LDA predicts that Nb₂Mo₂Se₅Te₃ in P3m1, No. 156 has a calculated energy band gap of 0.0 eV.

AM05 gives ScZr₂N₃ in P3̄m1, No. 164 a calculated energy band gap of 0.0 eV.

PBEsol predicts that magnesium orthogermanate (Mg₂GeO₄) in P3̄m1, No. 164 (in the Mg₂SiO₄ lattice) has a calculated energy band gap of 3.8 eV. In the lab, Mg2GeO4 (spinel, Fd-3m) shows an optical gap of 5.1 eV (film, spectroscopic ellipsometry).

HSE06 predicts that Li2RuIn in F-43m has a calculated energy band gap of 0.0 eV.

HSE06 gives NaKTe in F4̄3m, No. 216 a calculated energy band gap of 2.8 eV.

HSE06 gives Nb₂MoAl₉ in Fmmm, No. 69 a calculated energy band gap of 0.0 eV.

HSE06 gives MoAlB MAB phase in Cmcm, No. 63 a calculated energy band gap of 0.0 eV. In the lab, it shows a band gap of 0 eV (metallic, no gap).

PBEsol predicts that Be₂CdZnSe₄ in Amm2, No. 38 has a calculated energy band gap of 1.8 eV.

Hartree-Fock predicts that AlB₅N₆ in R3, No. 146 has a calculated energy band gap of 14.4 eV.

M05 gives Ba₂HgO₂Cl₂ in C2/m, No. 12 a calculated energy band gap of 6.2 eV.

r2SCAN gives W₆ZnSi in Pm3̄, No. 200 a calculated energy band gap of 0.0 eV.

DD-r2SCANH gives Li2AgF3 in Immm a calculated energy band gap of 6.0 eV.

HISS gives Sn2Se3S in Fmm2 a calculated energy band gap of 0.0 eV.

LDA gives LuCoC2 in Amm2 (+0.75% shear strain between [001] and [010]) a calculated energy band gap of 0.0 eV. In experiments on unstrained LuCoC2 (Amm2), the band gap is 0 eV (a metal, no gap).

M08-SO gives SrCuAgSnSSe3 in P1 a calculated energy band gap of 3.3 eV.

AM05 predicts that MgCdZn₄Se₂Te₄ in C222, No. 21 has a calculated energy band gap of 1.1 eV.